Formula & Symmetry & System & Functional & Remark & Result & measured \\
\hline
HfInSn & Cmcm & - & HSE06 hybrid DFT & - & formation energy -0.25 eV/atom & - \\
BeZn3O4 & I-42m & at 2.5 GPa & HSE06 hybrid DFT & - & lattice constant a 4.365 Å; lattice constant c 8.588 Å; density 5.463 g/cm³; mean distance to the nearest neighbour 1.773 Å; shortest distance from Be to its first shell of neighbours 1.658 Å; longest distance from Be to its first shell of neighbours 1.658 Å & - \\
AlNiCu2 & Pmm2 & - & HSE06 hybrid DFT & doubtful: it includes the strain energy of another functional's geometry & formation energy -0.25 eV/atom & - \\
Ti2CSn & R-3m & - & HSE06 hybrid DFT & - & calculated band gap 0.00 eV & - \\
TiWSi2C4 & P3m1 & - & r2SCAN meta-GGA & - & density of states within about 0.2 eV of the Fermi level 0.358 states/eV per atom & - \\
GeInSbSe & P3m1 & - & HSE06+D3(BJ) & - & calculated band gap 0.40 eV & - \\
cubic Sr2Sn & Fm-3m & - & PET-MAD-S 1.6 (machine-learned potential) & - & longitudinal speed of sound in a polycrystal 3.397 km/s; transverse speed of sound in a polycrystal 2.011 km/s; elastic Debye temperature 189.1 K & - \\
tetragonal Nb4TaMo3 & P4/mmm & - & PET-MAD-S 1.6 (machine-learned potential) & - & formation energy -0.09 eV/atom & - \\
rhombohedral TlPF6 (thallous hexafluorophosphate) & R-3 & - & PET-MAD-S 1.6 (machine-learned potential) & - & volume 14.4 Å³/atom & TlPF6 (Pa-3): volume = 15.64 Å³/atom (diffraction) \\
orthorhombic BaSrHf2O6 & Imm2 & - & DFT-LDA & doubtful & hole mass (harmonic mean over directions) 2.430 m_e & - \\
orthorhombic STe2 & Fmmm & - & optB88-vdW & - & volume 31.1 Å³/atom & - \\
hexagonal LuCuO2 & P6_3/mmc & - & HSE06 hybrid DFT & - & volume 14.7 Å³/atom & - \\
monoclinic Pd2B & C2/m & - & revTPSS & doubtful: it includes the strain energy of another functional's geometry & formation energy -0.21 eV/atom & - \\
trigonal In6P2As3Sb & P3m1 & - & PET-MAD-S 1.6 (machine-learned potential) & - & elastic constant C44 21.61 GPa; Poisson's ratio (Hill average) 0.302; Vickers hardness (empirical estimate) 3.878 GPa; longitudinal speed of sound in a polycrystal 4.119 km/s; transverse speed of sound in a polycrystal 2.195 km/s; elastic Debye temperature 239.1 K & - \\
Be2CdZn2S5 & R3m & at 8 GPa & DFT (PBEsol) & - & volume 16.6 Å³/atom & - \\
orthorhombic Ca4NPSe & Cmcm & - & MACE-MPA-0 (machine-learned potential) & - & bulk modulus 53 GPa & - \\
Fe7Pd & Im-3m & - & DFT-LDA & - & magnetic moment 2.04 μB/atom & - \\
TiFeNiAl & F-43m & - & EAM (force field) & - & longitudinal speed of sound in a polycrystal 5.258 km/s; transverse speed of sound in a polycrystal 2.403 km/s; elastic Debye temperature 335.4 K & - \\
rhombohedral CaZnPH & R-3m & - & PET-MAD-S 1.6 (machine-learned potential) & - & lowest optical phonon at the zone centre (negative if imaginary) 93.75 cm⁻¹ & - \\
rhombohedral MnCo2Al4 & R-3m & - & LDA+SOC & not the ground state & calculated band gap 0.00 eV & - \\
orthorhombic NbPd2 & Immm & pressure: 4 GPa & r2SCAN meta-GGA & - & density of states within about 0.2 eV of the Fermi level 0.575 states/eV per atom; mean Fermi velocity 5.861 10⁵ m/s & - \\
Pd2Tl3 & P-3m1 & -0.8% biaxial strain in the (10-10) plane & HSE06 hybrid DFT & without LO-TO splitting & highest zone-center phonon 153 cm-1 & - \\
rock-salt baria & Fm-3m & - & DFT (PBEsol) & - & Poisson's ratio (Hill average) 0.292; longitudinal speed of sound in a polycrystal 4.571 km/s; transverse speed of sound in a polycrystal 2.476 km/s; elastic Debye temperature 299.7 K & Poisson's ratio = 0.282 (rock salt, 280 K, adiabatic, Hill average of single-crystal constants, ultrasonic pulse), longitudinal speed of sound = 4.489 km/s (rock salt, 280 K, adiabatic, Hill average of single-crystal constants, ultrasonic pulse), transverse speed of sound = 2.436 km/s (rock salt, single crystal, 298 K, Hill average from single-crystal constants, ultrasonic pulse), Debye temperature = 297 K (rock salt, 296 K, from elastic constants, Hill average of single-crystal constants) \\
monoclinic Tl3In2I5 & C2/m & - & DFT (PBEsol) & doubtful & hole mass (harmonic mean over directions) 0.296 m_e & - \\
Ag2Ga2S3Se & R3m & on the lattice of In2Ga2S3Se & r²SCAN+D3(BJ) & - & mean distance to the nearest neighbour 2.375 Å; mean distance from the Ag site to its 4 nearest neighbours 2.471 Å & - \\
rhombohedral AlTe (aluminium monotelluride) & R3m & - & r²SCAN+rVV10 & - & volume 31.4 Å³/atom & - \\
triclinic LiCuGa2SeS3 & P1 & - & HSEsol & - & volume 19.5 Å³/atom & - \\
monoclinic Pt3GeSe4Te4 & Cm & - & r²SCAN+rVV10 & - & bulk modulus 42 GPa & - \\
orthorhombic Hf2TaN3 & Immm & - & r2SCAN meta-GGA & - & density of states within about 0.2 eV of the Fermi level 0.291 states/eV per atom & - \\
monoclinic SiTeS4 & P2/m & - & r²SCAN+D3(BJ) & - & density 3.658 g/cm³; mean distance to the nearest neighbour 2.384 Å; lattice constant a 5.872 Å; lattice constant b 3.485 Å; lattice constant c 6.299 Å; β of the conventional cell 91.32 ° & - \\
trigonal GaAl2P3 & P3m1 & -3.6% isotropic strain within the (0001) plane & r2SCAN meta-GGA & without LO-TO splitting & highest zone-center phonon 474 cm-1 & - \\
rhombohedral GeBi2Te4 & R3m & - & DFT-LDA & doubtful: the gap is so narrow that the bands may be inverted & hole mass (harmonic mean over directions) 0.213 m_e & - \\